PBEsol run on Ag2GeSTe2 (space group No. 36) finished: mean atomic volume = 27 Å³/atom
LDA run on MgScRhPd, film, in (110) orientation,, about 11 Å thick finished: E_vac − EF = 4.3 eV
HISS run on Ta3W4 (space group No. 139), neutral missing Ta atom (14-fold site), 35-atom cell finished: average DOS within approximately ±0.4 eV of the Fermi level = 0.534 states/eV per atom
r2SCAN run on BaSr (space group P63/mmc) finished: cell length a = 4.395 Å, lattice parameter c = 14.55 Å
HSE06 run on Na3Ca2TaO6 (space group No. 70), (001) surface, 4.9 Å film finished: ionisation energy = 4.3 eV
SCAN run on BiTaO4 (space group P-1), Sb substituting for Bi (site 2 of 2), 1 in 4 finished: calculated largest Eg near the Fermi energy = 3.244 eV, calculated electronic gap between occupied and empty levels = 3.244 eV [measured: undoped BiTaO4 (P-1): band gap = 2.77 eV (powder, UV-visible diffuse reflectance)]
HSE06 run on KRb2Tl3I6 (space group No. 12) (remark: doubtful) finished: mh* (harmonic average over directions) = 1.302 m_e
PET-OMat-S (machine-learned potential) run on Ga8NAs7 (space group No. 146) finished: E_f = -0.1 eV per atom
HISS run on MgSc3N (space group No. 1) finished: average DOS within approximately ±0.4 eV of the Fermi level = 0.591 states/eV per atom
LDA run on Sc2Co2Si (space group No. 15) finished: average DOS within approximately ±0.2 eV of the Fermi level = 0.870 states/eV per atom
PBEsol run on ScPt2In (space group No. 123), (110) surface, 7.3 Å film finished: E_vac − EF = 4.3 eV
r²SCAN+rVV10 run on W2RuNi2Si4 (space group P3m1) finished: mean atomic volume = 15 Å³/atom
PBEsol run on MgNi4Ga3 (space group No. 166), (10-10) surface, 3.6 Å film finished: E_surf = 1.7 J/m^2
r²SCAN+SOC run on MgHf3N (space group No. 63) finished: average DOS within approximately ±0.4 eV of the Fermi level = 0.556 states/eV per atom
PET-OMAD-S (machine-learned potential) run on LaCuIn3 (space group No. 107) finished: wavenumber of the lowest-lying optical phonon at the Brillouin zone centre (negative if imaginary) = 45.41 1/cm
PBEsol run on Pt2PdCu3 (space group P4/mmm), neutral Pd-on-Cu antisite (next to 4 Cu and 8 Pt), 54-atom cell, from the pure elements finished: E_form = 0.3 eV
AM05 run on Cd4ZnSe2Te3 (space group No. 160), (11-20) surface, 6.6 Å film finished: E_vac − E_CBM = 3.7 eV
r²SCAN+rVV10 run on LiNbO2 (space group No. 194), Co atom occupying a Nb lattice site, 12.5% Co finished: cell spin magnetic moment = 4 μB, maximum spin magnetic moment on a single atom = 2.457 μB
PBEsol run on WMo2O6 (space group No. 136), (100) surface, 7.4 Å film finished: calculated energy gap = 0.0 eV
LDA run on HfAg, (001) film, about 13 Å thick, with Ta for the outermost Hf finished: E_vac − EF = 4.7 eV
r²SCAN+SOC run on Hf2WTiC4 (space group No. 160), (11-20) surface, 6.3 Å film finished: E_vac − EF = 3.5 eV
HSE06 run on Ru3Ga2Al, film, in (010) orientation,, about 13 Å thick ({110} on the underlying cubic axes), with Si for the outermost Ga finished: E_vac − EF = 4.7 eV
PBEsol run on Na3LiWO5 (space group No. 2) finished: E_f = -2.1 eV per atom
PET-OMAD-S (machine-learned potential) run on Hf6CN2 (space group No. 162), (11-20) surface, 5.6 Å film finished: E_surf = 2.3 J/m^2